Calculated properties

DFT (PBE) run on Cs3AuTe (P63/mmc) finished: me* = 0.57 m_0
DFT-LDA run on Sc-Au compound ScAu2 (I4/mmm, no. 139) (remark: doubtful: it includes the strain energy of another functional's geometry) finished: heat of formation = -0.84 eV/atom; vs measured: formation enthalpy = -250.2 kJ/mol, or -0.8644 eV/atom (high-temperature direct synthesis calorimetry)
r2SCAN+rVV10 run on AgIn (R-3m), +3% biaxial strain in the (0001) plane (remark: doubtful) finished: average electron speed at the Fermi level = 11.98 10⁵ m/s
HSE06@PBE run on Ta2O5 (Cmmm), +2% biaxial strain in the (100) plane finished: calculated band gap = 3.92 eV; vs measured: unstrained Ta2O5 (phase not stated): band gap = 4.0 eV
DFT (PBEsol) run on KPb2PCl2 (P-6m2, no. 187), at 2 GPa finished: length of lattice vector a = 4.020 Å, c-axis lattice parameter = 11.40 Å, D_calc = 5.779 g/cc, average nearest-neighbor distance ⟨dNN⟩ = 2.936 Å
rVV10 run on SrGeMoO6 (P312) finished: heat of formation = -2.31 eV/atom
DFT (PBE) run on Sr2Mn2SiGe (Pmm2) finished: electronic DOS in a window of about ±0.2 eV centered on the Fermi energy = 0.746 states/eV per atom, spin polarisation of the electronic states near the Fermi level = -5.43 %, largest local magnetic moment (spin contribution) = 3.459 μ_B
DFT (PBE) run on Zn2SnGeO6 (C2/m), +1% uniaxial strain along [001] finished: calculated lowest direct band-gap energy E_dir = 1.509 eV
SevenNet-0 (machine-learned potential) run on InS, sheet finished: lowest zone-center optical phonon frequency (negative if imaginary) = 33.21 cm^-1
r2SCAN meta-GGA run on MoWO6 (molybdenum tungsten oxide) (P4mm, no. 99), +0.75% biaxial strain in the (001) plane finished: length of lattice vector a = 5.336 Å, c-axis lattice parameter = 3.982 Å, D_calc = 5.503 g/cc, average nearest-neighbor distance ⟨dNN⟩ = 1.818 Å, shortest center-to-vertex distance in the O coordination polyhedron = 1.709 Å, distance from O to its farthest first-shell neighbor = 1.910 Å
DFT (PBEsol) run on Mn-Fe-Pt-Pd compound MnFe3Pt2Pd2 (Pmmm, no. 47), +2.4% uniaxial strain along [100], other dimensions held finished: magnetic moment = 1.69 μB/atom
r2SCAN meta-GGA run on Bi3As5 (bismuth arsenide) (R3m, no. 160), at 1 GPa finished: volume = 26.8 Å³/atom
LAK run on SnGeSi2O8 (Immm, no. 71), -2% uniaxial strain along [100] finished: hole effective mass mh* harmonically averaged over directions = 1.386 m_0, energy relative to the unstrained structure = 5.941 meV atom⁻¹, σ_uniaxial (tensile > 0) = -9.883 GPa
DFT (PBEsol) run on Ge5Si (P-3m1, no. 164), -3% biaxial strain in the (0001) plane, other dimensions held finished: lowest zone-center optical phonon frequency (negative if imaginary) = 37.59 cm^-1
r2SCAN meta-GGA run on ilmenite-type manganese metastannate finished: length of lattice vector a = 5.370 Å, c-axis lattice parameter = 14.50 Å, D_calc = 6.101 g/cc, average nearest-neighbor distance ⟨dNN⟩ = 2.062 Å, shortest center-to-vertex distance in the Mn coordination polyhedron = 2.118 Å, distance from Mn to its farthest first-shell neighbor = 2.327 Å; vs measured: a = 5.359, c = 14.505 Å (diffraction)
r2SCAN meta-GGA run on Sn2SbBr (P-6m2) finished: bulk modulus B = 36 GPa
GFN1-xTB (tight binding) run on SnGe3 (tin germanide) (P3m1, no. 156), +1.6% biaxial strain in the (0001) plane finished: volume = 26.7 Å³/atom
revPBE run on SbVO4 (Cmmm, no. 65) (remark: doubtful: it includes the strain energy of another functional's geometry) finished: heat of formation = -1.50 eV/atom
DFT (PBEsol) run on Y2NClI2 (P-4m2, no. 115) finished: heat of formation = -1.18 eV/atom
DFT (PBE) run on Pd3Cu3Sn2 (Pmm2) finished: heat of formation = -0.17 eV/atom
DFT (PBE) run on K6ZnSe4 (potassium zinc selenide) (P63mc, no. 186) finished: me* = 0.28 m_0
SevenNet-l3i5 (machine-learned potential) run on LuFe6Ge3Si3 (P-6m2, no. 187) finished: Voigt–Reuss–Hill shear modulus = 73.34 GPa, modulus of elasticity (Hill average) = 190.9 GPa, C11 = 258.1 GPa, C12 = 127.0 GPa, C13 = 76.21 GPa, C33 = 372.2 GPa
DFT (PBEsol) run on Nb-W-Mo compound NbW2Mo (P2/m, no. 10) finished: volume = 16.0 Å³/atom
SevenNet-0 (machine-learned potential) run on Pb2HfNbO6 (lead hafnium niobium oxide) (P4/mmm, no. 123), -3% uniaxial strain along [100], other dimensions held finished: energy relative to the unstrained structure = 12.83 meV atom⁻¹, σ_uniaxial (tensile > 0) = -10.20 GPa